Calculated properties

Formula, Symmetry, System, Functional, Result, expt.
EuHBr (europium hydride bromide), P4/nmm, -, DFT-r2SCAN, calculated density 6.21 g/cm3; energy above the convex hull of competing phases -37 meV atom⁻¹; atomisation energy per atom 3.51 eV/atom, -
MoNiP, P-62m, -, DFT-r2SCAN, calculated density 8.47 g/cm3; energy above the convex hull of competing phases -43 meV atom⁻¹; atomisation energy per atom 5.14 eV/atom; D(EF) 0.79 per eV per atom, "density = 8.26 g/cm³ (ordered Fe2P (C22) type, measured density)"
Na2ZrS3, C2/m, -, DFT-HSE06, computed energy band gap 2.71 eV, -
Pt2Pb3(0001), P6_3/mmc, -, "PET-MAD (on structures that it relaxed, not DFT)", "activation energy for dissociative chemisorption of H2S(g) (ML potential energies and geometries) 0.00 eV; H2S dissociation barrier from the adsorbed state, with energies and relaxed structures from a machine-learned interatomic potential 0.14 eV", -
beta-dimagnesium diphosphate, -, -, DFT-r2SCAN, hole self-trapping energy 0.99 eV; separation between the STH level and the top of the valence band 2.55 eV, -
antifluorite dirubidium oxide(110), -, -, r²SCAN+rVV10, surface formation energy 0.39 J/m², -
LiBa2Pt2, C2/c, -, DFT-r2SCAN, formation energy -0.70 eV/atom, -
Lu2O2S (lutetium oxysulphide), P6_3/mmc, -, G₀W₀@r²SCAN, minimum direct band gap Eg (G0W0 on r2SCAN) 4.62 eV; offset of the smallest direct gap above the band gap in G0W0 starting from r2SCAN 0.00 eV, "Lu2O2S (P-3m1): optical gap = 4.48 eV (at an unstated temperature, by diffuse reflectance, on a powder)"
AcS(21-30), P6_3/mmc, -, r²SCAN+rVV10, vacuum work function 2.95 eV, -
Ga21In15N36 (4 nm thick) with Na-O defects, -, -, VASP (HSE06 on PBE+U geometries), energy of the defect level above the VB edge 0.8795 eV; classical barrier for electron capture 0.136 eV; log10 of the nonradiative SRH lifetime -8.16 s; log₁₀ IQE at 10 A/cm² -0.348 %, -
(Me2N)2GeMe2 precursor at a temperature of 150 °C, -, -, B3LYP-D3(BJ) saddle energies with OrbMol vibrations in transition-state theory and a hole-coating simulation, log₁₀ of the exposure needed for conformal coating of the hole (Pa·s) 1.53, -
KLaBe4N4, P4/nbm, "gap: HSE06, wavelength: 589, thickness: 500", r²SCAN with independent particles and HSE06's gap, polarization anisotropy of the absorption onset 0.25 eV; abs. coeff. (589 nm) 0.00 per μm; theoretical maximum solar cell efficiency for a film 500 nm thick 1.2 %; high-frequency dielectric constant ε∞ in the independent-particle approximation 4.42; Abbe number 19.9, -
SrGeCl4, P2_1, -, vdW-DF-cx, net spin moment 0.00 μ_B/atom, -
Zr2Sn2C, P63/mmc, -, DFT-r2SCAN, calculated density 7.24 g/cm3; atomisation energy per atom 5.75 eV/atom; D(EF) 0.249 per eV per atom, -
ZrNF (zirconium nitride fluoride), R-3m, -, vdW-DF3-opt2, computed energy band gap 2.10 eV, -
MgAl2Te4, I-4, -, r²SCAN+rVV10, net spin moment 0.00 μ_B/atom, -
Ca2(PF6)2ClF, P-1, -, "PBEsol ΔSCF, scaled to measurement", "E_abs(Ce³⁺, lowest 4f→5d) 4.35 eV; emission energy Eem of the 5d → 4f transition of Ce³⁺ 4.16 eV", -
zinc-blende AlAs, F-43m, -, r²SCAN+rVV10, formation energy -0.61 eV/atom, formation enthalpy = -116.3 kJ/mol (298.15 K)
"CuGaSe2, doped with 10^19 cm⁻³ Mg, grown at 850 °C with anion share 1 and copper share 1", -, -, VASP (PBEsol), acceptor ionization energy 0.0408 eV, -
Rh3TlC, Pm-3m, -, DFT-r2SCAN, cell volume per atom 13.9 Å³ per atom, -
chalcopyrite AgAlS2, I-42d, -, DFT-r2SCAN, formation energy -0.92 eV/atom, -
ScAl3SiC4, P3m1, -, DFT-r2SCAN, formation energy -0.39 eV/atom, -
"Si: the Si(001) surface with 1 N, 1 O and 1 Si added, structure 6b627e", -, -, DFT-r2SCAN, E − E_initial 0.39 eV, -
Be, Im-3m, (211) surface, DFT-r2SCAN, surface formation energy 1.55 J/m², "Be (hcp, P63/mmc): mean surface energy = 1 J/m²"
Na2Zr4Au3, I4/mmm, (001) surface, r²SCAN+rVV10, vacuum work function 3.08 eV, -
ThRuSi(001), P4/nmm, -, RPBE, "RPBE energy barrier for dissociative chemisorption of H2(g) 0.35 eV; DFT-RPBE transition state energy for dissociative chemisorption of H2 0.35 eV; E_ads(dissociated H2, adjacent fragments, RPBE) -0.10 eV", -
Sc3Hf5Sb4, Amm2, -, r²SCAN+rVV10, formation energy -0.69 eV/atom, -
"GaAs, doped with 10^17.44 cm⁻³ Zn, grown at 600 °C with anion share 0.4 and 10^−4 bar of hydrogen, annealed at 600 °C", -, -, HSE (33% exact exchange) with charged-cell correction, acceptor ionization energy 0.0236 eV, -
CsPaO3, Pm-3m, -, r²SCAN+rVV10, calculated density 7.94 g/cm3; energy above the convex hull of competing phases -138 meV atom⁻¹; atomisation energy per atom 6.59 eV/atom, -
KPbBiF6, P-6, -, r²SCANh, "computed smallest direct band-gap energy Eg,dir 6.16 eV; calculated density 7.03 g/cm3", -
Li4OI2, I4/mmm, -, r²SCAN+D4, calculated density 3.80 g/cm3; energy above the convex hull of competing phases 29 meV atom⁻¹, -
Ra2BaTiO5, P4mm, -, DFT-r2SCAN, calculated density 7.56 g/cm3; atomisation energy per atom 5.70 eV/atom, -